Calculated properties

AlWNb [Imm2, orthorhombic] (16 GPa) was studied in DFT (PBE), where its a equals 2.674 Å, its lattice parameter b equals 4.207 Å, its unit-cell edge length c equals 8.244 Å, its volumetric mass density equals 10.88 g cm⁻³, its mean nearest-neighbour distance equals 2.674 Å and its ⟨d⟩ from the Nb site to its 12 NNs equals 2.805 Å.

Within DFT (r2SCAN), InGa5N6 [Cm, monoclinic] (lattice fixed to that of InAl5N6) is found to have an effective mass of electrons of 0.19 mₑ.

GeC [Pmma, orthorhombic] was studied in DFT (r2SCAN), where its volume per atom equals 12.2 Å3/atom.

HfZrMo4 [F-43m, cubic] was studied in CHGNet 0.3.0 (machine-learned potential), where its volume per atom equals 18.3 Å3/atom.

MgZnO2 [P3m1] (+2% biaxial strain in the (11-20) plane) was studied in rigid-ion Morse (force field) (remark: without LO-TO splitting), where its maximum zone-center phonon frequency (no LO-TO splitting) equals 626 cm⁻¹.

AlB2P2As [I-4m2] was studied in DFT (PBE), where its compression modulus equals 115 GPa.

h-BN [P63/mmc] (-1% biaxial strain in the (0001) plane) was studied in HSE06@PBE, where its theoretical direct band gap equals 4.925 eV. Experimentally, BN (hexagonal (h-BN), P63/mmc) has a smallest direct gap of 6.4 eV (film, 300 K, photocurrent spectroscopy).

V6SnGe [P-6m2] was studied in DFT (PBEsol), where its volume per atom equals 14.1 Å3/atom.

Within PBE0, ZrO2 [Pca21] is found to have a theoretical direct band gap of 6.420 eV. In the lab, ZrO2 (monoclinic, P21/c) shows a smallest direct gap of 5.3 eV (electron energy loss spectroscopy).

Within PET-OMat-S (machine-learned potential), CoSe [P63/mmc] (at 6 GPa) is found to have a minimum optical phonon frequency ω_min at the Γ point (imaginary modes negative) of 106.3 cm⁻¹.

Within DFT-LDA, alpha-WB [I41/amd] (-3% biaxial strain in the (001) plane) (remark: doubtful) is found to have an E_strain of 38.55 meV per atom.

Within DFT (PBE), TiSi2O6 [C222, orthorhombic] is found to have a harmonic average of the effective mass of holes over crystal directions of 2.169 mₑ.

Within DFT (PBE), AlTaO4 [P-1, triclinic] (P-1 site ordering, fraction of unlike pairs = 71%) is found to have a volumetric mass density of 6.258 g cm⁻³, a mean nearest-neighbour distance of 1.857 Å, an a of 6.401 Å, a lattice parameter b of 7.491 Å and a unit-cell edge length c of 7.566 Å. As measured, AlTaO4 (alumotantite, Pbcn) has a density of 7.47 g/cm³.

Within WC, VNbN2 [P3m1, trigonal] is found to have an electronic density of states near the Fermi level (within about 0.2 eV) of 0.558 states/eV per atom and an average vF of 2.644 10⁵ m/s.

Within Stillinger-Weber (force field), HgZn5Se2Te4 [P3m1, trigonal] is found to have a VRH shear modulus G of 23.43 GPa, a Hill-averaged Young's modulus of 62.09 GPa, a C11 of 90.37 GPa, a C12 of 44.94 GPa, a C13 of 41.00 GPa and a C33 of 97.61 GPa.

Within MACE-MPA-0 (machine-learned potential), Cu3Sn [P6_3/mmc, hexagonal] (under uniaxial strain of +1.5% in the [1-100] direction) is found to have an E_strain of 0.775 meV per atom and a σ_uniaxial (tensile > 0) of 1.125 GPa.

Within PET-OMAD-S+D3(BJ) (machine-learned potential), CdHgBr2I2 [Pmm2, orthorhombic] (remark: without LO-TO splitting) is found to have a maximum zone-center phonon frequency (no LO-TO splitting) of 177 cm⁻¹.

rocksalt RbH was studied in DFT (PBE), where its effective mass of electrons equals 0.48 mₑ.

ZrTi3O8 [C222, orthorhombic] (under uniaxial strain of +1.5% in the [001] direction) was studied in rigid-ion Morse (force field), where its volume per atom equals 12.2 Å3/atom.

Within HSE06@PBE, ZrSi5N8 [Pm, monoclinic] (lattice fixed to that of GeSi5N8) is found to have a theoretical bandgap energy of 4.43 eV.

Within PBE+SOC, GaAlN2 [P3m1, trigonal] (-2.25% [11-20] uniaxial strain, lateral dimensions fixed) is found to have a theoretical bandgap energy of 3.19 eV.

Within DFT (PBEsol), BaSrZr2O6 [Pmm2] is found to have a volume per atom of 14.4 Å3/atom.

marcasite-type OsP2 was studied in DFT (PBEsol) (remark: without LO-TO splitting), where its maximum zone-center phonon frequency (no LO-TO splitting) equals 537 cm⁻¹.

Within HSEsol, Bi2O2Se [I4/mmm, tetragonal] (under uniaxial strain of +1.5% in the [001] direction) is found to have a theoretical direct band gap of 2.026 eV.